We ran hybrid DFT (HSE06) on ordered Hg0.375Cd0.625P2 (space group P1) and found that its computed energy band gap is 1.07 eV.
We ran GW (G0W0 from r²SCAN) on B1 In1 O4 Zn1 (space group Pnma) (start: r²SCAN) and found that its computed energy band gap is 4.49 eV.
When Hf1 Ra1 S3 (space group Pnma) is calculated with hybrid DFT (HSE06), the computed energy band gap is 1.76 eV.
We ran hybrid DFT (HSE06) on Os1 S1 Se1 (space group P213) and found that its computed energy band gap is 0.60 eV.
We ran hybrid DFT (HSE06) on Ga1 Si1 Te1 (space group P63mc) and found that its computed energy band gap is 1.27 eV.
We ran GW (G0W0 from r²SCAN) on La8Ti7IrNb7WO48 (space group P1) (start: r²SCAN) and found that its computed energy band gap is 2.36 eV.
When BaO (Fm-3m) is measured, the band gap is 3.98 eV (NaCl structure, 2 K, direct, at X). We ran hybrid DFT (HSE06) on rock-salt BaO (space group Fm-3m) and found that its computed energy band gap is 3.27 eV.
When As2 O9 Zn4 (space group P21/c) is calculated with hybrid DFT (HSE06), the computed energy band gap is 3.80 eV.
In experiments on Co1 Ga3 (P42/mnm), the band gap is 0 eV (tetragonal, a metal, no gap). We ran hybrid DFT (HSE06) on Co1 Ga3 (space group P42/mnm) and found that its computed energy band gap is 0.00 eV.
When CdBeSiS4 (space group I-4) is calculated with GW (G0W0 from r²SCAN), the computed energy band gap is 4.41 eV.
We ran hybrid DFT (HSE06) on SrCa12Bi4Se2Br10 (space group I4/mmm) and found that its computed energy band gap is 2.15 eV.
We ran r²SCANh on GdAg24InAl6F48 (space group P-1) and found that its computed energy band gap is 2.76 eV.
When Bi3O4I (space group Pna21) is calculated with hybrid DFT (HSE06), the computed energy band gap is 3.66 eV.
Experimentally, YTaO4 (P2/c) has an optical gap of 5.1 eV (at an unstated temperature, from absorption and luminescence, on a powder). We ran hybrid DFT (HSE06) on M'-type yttrium tantalate and found that its computed energy band gap is 5.69 eV.
We ran DFT (r2SCAN) on Al1 Be1 In1 P4 Si1 (space group I-4) and found that its computed energy band gap is 1.61 eV.
We ran G0W0 with spin-orbit coupling on As4 In12 Mg5 P20 Si5 Tl2 (space group I-42m) and found that its computed energy band gap is 1.37 eV.
We ran hybrid DFT (HSE06) on Ca4 Si1 Te2 (space group I-42d) and found that its computed energy band gap is 1.60 eV.
In the lab, Ga2 Sr1 Te4 (I4/mcm) shows a band gap of 0.93 eV (powder, 295 K, diffuse reflectance). When Ga2 Sr1 Te4 (space group P4/nbm) is calculated with G0W0 with spin-orbit coupling, the computed energy band gap is 1.09 eV.
When Ir1 La2 O6 Sr1 (space group P21/c) is calculated with hybrid DFT (HSE06), the computed energy band gap is 1.62 eV.
When Ac1 Lu1 S3 (space group Cmcm) is calculated with hybrid DFT (HSE06), the computed energy band gap is 1.71 eV.
We ran r²SCANh on HgGaO2 (space group P2/m) and found that its computed energy band gap is 0.59 eV.
When Ce1 Se6 Tb3 (space group R3) is calculated with DFT (r2SCAN) (remark: 4f levels left out), the computed energy band gap is 1.06 eV.
When B2 Ge1 O6 Sr1 (space group R-3) is calculated with hybrid DFT (HSE06), the computed energy band gap is 6.55 eV.
We ran hybrid DFT (HSE06) on B2 F14 Ni1 Zn2 (space group R-3) and found that its computed energy band gap is 3.36 eV.
When H3 La3 N4 (space group R3m) is calculated with DFT (r2SCAN), the computed energy band gap is 1.49 eV.
When K2MoO4 (space group Fd-3m) is calculated with hybrid DFT (HSE06), the computed energy band gap is 6.14 eV.
When Bi1 O6 Sc1 Sr2 (space group P21/c) is calculated with DD-RSH-CAM with spin-orbit coupling, the computed energy band gap is 5.01 eV.
When Ag4PbMg7Ga4Se16 (space group P1) is calculated with HSEsol, the computed energy band gap is 1.62 eV.
When ordered Ga0.25Al0.75GeAsO6 (space group Cmm2) is calculated with DD-r²SCANH with spin-orbit coupling, the computed energy band gap is 5.05 eV.
When La1 O4 Y2 (space group Cmcm) is calculated with DFT (r2SCAN), the computed energy band gap is 0.00 eV.
We ran hybrid DFT (HSE06) on As1 Ge3 N7 Si3 (space group P31c) and found that its computed energy band gap is 4.01 eV.
We ran hybrid DFT (HSE06) on Al6 Cd2 Te11 (space group C2) and found that its computed energy band gap is 2.41 eV.